First-principles data

compound; space group; case; theory; remark; volume [A^3/atom]; expt.
Al₄CuTi; #65; -; hybrid DFT (HSE06); -; 18.1; -
AgSn; #129; -; r2SCAN-L; doubtful: it relaxed to a cell whose proportions differ from the given one's by over 8%; 22.7; -
GaPd₅Zr; #123; -; r2SCAN+SOC; -; 16.1; -
MgNiPdAl; I4/mmm; -; hybrid DFT (HSE06); -; 14.0; -
Mo₃Nb₄Ni; #47; -; DFT (r2SCAN); -; 16.2; -
MgO₃Si; #12; (001)-plane biaxial strain: +0.8%; rigid-ion Morse (force field); -; 10.3; unstrained MgO3Si (Pbca): volume = 10.40 Å³/atom (diffraction)
Ag₃Pt; #123; -; DFT (r2SCAN); -; 16.6; -
cubic Al₃Zr; -; -; vdW-DF3-opt1; -; 16.9; Al3Zr (I4/mmm): volume = 17.26 Å³/atom (diffraction)
Br₄FrK₃; #65; -; PBEsol+D4+SOC; -; 37.8; -
MoZn₄; #229; -; MACE-MPA-0 (machine-learned potential); -; 21.2; -
P₂ScTi; #166; at a pressure of 20 GPa; DFT (LDA); -; 14.2; -
ordered Mg₀.₅Hg₀.₅SnAs₁.₅P₀.₅; #1; (001)-plane biaxial strain: +1.5%; PET-OMat-S (machine-learned potential); -; 28.7; -
Au2CuPS4; I-4; -; SCAN+rVV10; -; 19.0; -
D022 Ni₃V; -; (001)-plane biaxial strain: -1.5%; MEAM (force field); -; 11.8; unstrained Ni3V (I4/mmm): volume = 11.14 Å³/atom (diffraction)
LiRhSbSc; #216; -; DFT (PBEsol); -; 16.1; -
Sr2Ir; Fm-3m; -; PET-OMAD-S (machine-learned potential); -; 30.1; -
Ag₂Al₃Co; #123; -; DFT (LDA); -; 14.0; -
C₅Mo₂Si₃; #160; ε_[0001] = -1.5%, uniaxial; DFT (PBEsol); -; 11.1; -
LaTaNbIr2; I-4m2; -; hybrid DFT (HSE06); -; 21.1; -
Al₃As₅BIn; #160; -; DFT (PBEsol); -; 22.0; -
IrRuSi₂Zr; #119; -; r2SCAN-L; -; 15.6; -
MoNb₂Ru; #225; -; AM05; -; 15.8; -
AuLi₅O₂Te; #123; -; DFT (r2SCAN); -; 15.1; -
Ga₄MnRe₃Si₄; #107; ε_[110] = -1.5%, uniaxial; PET-MAD-S 1.6 (machine-learned potential); -; 13.2; -
LaN₂OTa; #46; -; MACE-MPA-0 (machine-learned potential); -; 13.4; -
ZnPbF6; R-3; +3% uniaxial strain along [1-100]; DFT (PBEsol); -; 14.7; unstrained ZnPbF6 (R-3): volume = 13.86 Å³/atom (diffraction)
BMg₃N₃; #194; (112̄0)-plane biaxial strain: +0.5%; DFT (PBEsol); -; 12.5; unstrained BMg3N3 (P63/mmc): volume = 12.46 Å³/atom (diffraction)
Ag₂MgSe₄Sn; #121; (100)-plane biaxial strain: +1%; SevenNet-l3i5+D3(BJ) (machine-learned potential); -; 27.3; -
FeHf₃Ru₂; #123; -; r2SCAN+rVV10; -; 16.3; -
SrPdSn3; I4mm; -; hybrid DFT (HSE06); -; 26.2; volume = 25.77 Å³/atom (diffraction)
Li₂MgSe₄Ti; #82; -; DFT (LDA); -; 23.4; -
ordered ZnGeP₁.₅Sb₀.₅; #5; -; DFT (LDA); -; 20.9; -